Calculated properties

When Tm11S14 (P-1) is calculated with r2SCAN, from the Fermi surface, the average plasma frequency is 3.39 eV.
When the (111) surface of ScZr2N3 (P4/nmm) is calculated with r²SCAN, the surface energy γ is 1.80 J m⁻².
When NdRuO3 (neodymium ruthenium oxide) (#62) is calculated with r²SCAN, the shear modulus is 68 GPa and the elastic modulus is 184 GPa.
We ran r2SCAN+rVV10 on Cd2SbAs (#29) and found that its phononic thermal conductivity κph parallel to the crystallographic a axis at 300 K from the BTE at the r2SCAN level is 0.92 W/m-K, its b-axis lattice thermal conductivity at 300 K from the Boltzmann transport equation with r2SCAN is 0.91 W/m-K, its r2SCAN BTE lattice thermal conductivity along c at 300 K is 1.19 W/m-K, its mean free path above which phonons carry half of the heat at 300 K (Boltzmann transport, r²SCAN) is 56.6 nm, its r2SCAN-BTE orientationally averaged lattice thermal conductivity at 300 K in the isotopically pure limit is 1.01 W/m-K and its 4ph scattering rate Γ_4ph normalised by the total rate for heat-carrying modes at 300 K (BTE with r2SCAN force constants) is 16.0 %.
We ran r²SCAN on Y3CaO2N2 (#123) and found that its shear modulus is 113 GPa and its elastic modulus is 273 GPa.
When cubic Mo2HfO8 (#198) (wavelength: 213, thickness: 1000, diameter: 30, bias: 2, gap: HSE06, bands: semilocal) is calculated with HSE06, with r2SCAN's spin-orbit correction, the theoretical band gap energy Eg of the photodiode material is 4.98 eV.
We ran r2SCAN+U on Nb2VO4 (niobium vanadium oxide) (#58) and found that its ΔEf is -2.55 eV/atom.
We ran r²SCAN on AlS (aluminum sulfide) (#164) and found that its shear modulus is 14 GPa and its elastic modulus is 36 GPa.
When FePdO2 (iron palladium oxide) (#166) is calculated with r2SCAN+U, the shear modulus is 65 GPa and the elastic modulus is 172 GPa.
We ran HSE on Ag2Be5S6 (P-4m2) and found that its theoretical energy band gap is 2.03 eV.
We ran r2SCAN+rVV10 on Li8InGa7Te16 (P-4) and found that its ΔEf is -0.72 eV/atom.
We ran a Pourbaix diagram (r2SCAN, with tabulated energies of ions and oxides) on In6SnO14H7 (#1) (pH: 7) and found that its thermodynamic driving force for aqueous decomposition at pH 7 and a potential of 1.23 V is 0.06 eV/atom, its proportion of atoms other than O and H forming aqueous or gaseous species at 1.23 V and pH 7 is 0.00 % and its volume ratio of oxygen-containing solid products to the parent phase at pH 7 and 1.23 V is 1.5.